With GGA-PBEsol, we obtain for a neutral Ca vacancy in Ca6HfO8 [Fm-3m] (30-atom cell) a total spin magnetic moment of the cell of 2.001 Bohr magnetons and a maximum local spin moment of 0.235 Bohr magnetons.
Calculations on substitutional Ga on the Pb site (site 2 of 4) in C<sub>2</sub>PbSi [P3m1, No. 156] (x_Ga = 25%) with GGA-PBE (remark: doubtful) yield a unit cell dimension c of 22.50 Å, an average of the 4 shortest interatomic distances from the doping site of 2.057 Å and a volumetric strain based on volume per atom of -5.412 %.
With GGA-PBE, we obtain for a (001) film of CaSi (about 8 Å thick) a DOS near E<sub>F</sub> (about ±0.2 eV) of 0.494 states/eV per atom.
With GGA-PBEsol, we obtain for BiSeTeTl(11-20) surface [R3m, No. 160] (8.7-Å-thick slab) a surface energy σ of 0.35 J/m^2.
Calculations on AsGaInN(11-20) surface [P3m1, No. 156] (3.8-Å-thick slab) with GGA-PBEsol yield a calculated band gap E<sub>g</sub> of 1.76 eV.
With GGA-PBE, we obtain for a neutral O vacancy (3-fold site) in zabuyelite (lithium carbonate) [C2/c, No. 15] (cell size N<sub>atoms</sub> = 36) a mean radial displacement of the defect's first coordination shell (positive outward) of -0.241 Å and a largest displacement of a host atom of 0.241 Å.
With GGA-PBE, we obtain for CHfNNb(110) surface [P4/mmm, No. 123] (6.7-Å-thick slab) (remark: doubtful) a DOS near E<sub>F</sub> (about ±0.2 eV) of 0.440 states/eV per atom.
With PET-OMat-S (machine-learned potential), we obtain for nickel oxide (NiO) [Fm-3m, No. 225] (remark: not the ground state) a V/N of 9.4 Å³/atom. Measurements on NiO (Fm-3m) find a volume of 9.12 Å³/atom (diffraction).
Calculations on a neutral Se vacancy (site 3 of 7) in Se<sub>7</sub>TeW<sub>4</sub> [Cm, No. 8] (24-atom supercell, referenced to the pure elements) with PBE+D3(BJ) yield an E<sub>f</sub> of 3.32 eV.
With GGA-PBEsol, we obtain for CaAlBSnO6 [R3] a static k value of 13.7.
Calculations on a slab model of the (11-20) surface of cesium hexafluorobismuthate (CsBiF<sub>6</sub>) (roughly 8 angstroms thick) with HSE06@PBE yield a calculated band gap E<sub>g</sub> of 5.57 eV.
Calculations on MoSi<sub>4</sub>W [C2/m, No. 12] with WC (remark: doubtful: it includes the strain energy of another functional's geometry) yield an enthalpy of formation of -0.48 eV per atom.
Calculations on neutral antisite La on the Ba sublattice in Ba<sub>2</sub>LaO<sub>6</sub>Ta [C2/m, No. 12] (30-atom supercell, referenced to the pure elements) with GGA-PBEsol yield an E<sub>f</sub> of 0.57 eV.
With EAM (force field), we obtain for the (11-20) surface of CoNiCu2Al6 [P3m1] (4.0 Å film) a surface energy σ of 1.14 J/m^2.
Calculations on a neutral Pt vacancy (site 2 of 2) in GeNi<sub>2</sub>Pt<sub>2</sub>Si<sub>3</sub> [Pm, No. 6] (cell size N<sub>atoms</sub> = 32) with PW91 yield a DOS near E<sub>F</sub> (about ±0.4 eV) of 0.282 states/eV per atom.
Calculations on AsGa<sub>5</sub>N<sub>2</sub>P<sub>2</sub>(11-20) surface [R3m, No. 160] (3.6-Å-thick slab) with GGA-PBE (remark: doubtful: it includes the strain energy of another functional's geometry) yield a surface energy σ of 0.24 J/m^2.
With r²SCAN, we obtain for AsIn<sub>3</sub>NSb [Cm, No. 8] a ρ of 6.054 g/cm^3, a nearest-neighbor distance averaged over all atoms of 2.397 Å, a cell length a of 18.05 Å, a unit-cell edge length b of 4.097 Å, a unit cell dimension c of 8.439 Å and a ∠(a, c) of the conventional cell of 102.6 degrees.
Calculations on C<sub>7</sub>Si [P-42m, No. 111] (with -1% equibiaxial strain applied parallel to (001)) with GGA-PBEsol yield a calculated largest gap near E<sub>F</sub> of 2.743 eV and a calculated highest occupied to lowest unoccupied eigenvalue gap of 2.743 eV.
With MACE-MPA-0 (machine-learned potential), we obtain for Cd<sub>2</sub>Hg<sub>3</sub>SeTe<sub>4</sub> [Imm2, No. 44] a bulk modulus K of 35 GPa.
With GGA-PBE, we obtain for a 2D form of AgI<sub>4</sub>In [P2/m, No. 10] (2-layer) an ionisation energy of 5.53 eV.
Calculations on Ga2Al2Bi3As [Fmm2] with GGA-PBE (remark: doubtful) yield a DOS near E<sub>F</sub> (about ±0.4 eV) of 0.050 states/eV per atom.
Calculations on BiSbTe<sub>3</sub> [R3m, No. 160] with PBE+D3(BJ) yield a V/N of 32.3 Å³/atom.
With GGA-PBEsol, we obtain for Cd<sub>2</sub>GeLi<sub>4</sub>S<sub>8</sub>Sn [Pm, No. 6] a static k value of 8.0.
With GFN1-xTB (tight binding), we obtain for a neutral monovacancy in niobium (Nb) [I4/mmm, No. 139] (32-atom supercell at +1.5% equibiaxial strain parallel to (001), pure elements as reservoirs) an E<sub>f</sub> of 0.55 eV. Experimentally, Nb (bcc, Im-3m) has a vacancy formation energy of 2.6 eV (positron annihilation).